- cubic K3Bi (Fm-3m), neutral Cu interstitial, 32-atom cell: HSEsol highest spin moment of any atom 0.033 μ_B
- Cu3AlTe4 (I-42m): BEEF-vdW near-Fermi-level density of states (DOS, window half-width ≈ 0.4 eV) 0.605 states/eV per atom
- Ga2PAs (P21/m), neutral vacant arsenic site (VAs), 32-atom cell: r2SCAN+D3(BJ)-ATM+SOC computed largest energy gap near the Fermi level 0.241 eV, computed energy gap between occupied and unoccupied states 0.000 eV; vs measured: undoped Ga2PAs (alloy, F-43m): band gap 2.0 eV (300 K)
- (100) FeCo5Ni2 surface (I4/mmm), 6.9 Å film: MACE-MPA-0 (machine-learned potential) surface energy per unit area 2.42 J/m^2